Computed values

| formula | space group | system | method | mean atomic volume [Å3/atom] | experiment |
|---|---|---|---|---|---|
| Gd2TiN3 | Immm | +1% isotropic strain within the (100) plane | PBEsol | 13.0 | - |
| SiO2 | P1 | - | non-SCC DFTB (tight binding) | 16.2 | volume 14.74 Å³/atom (diffraction) |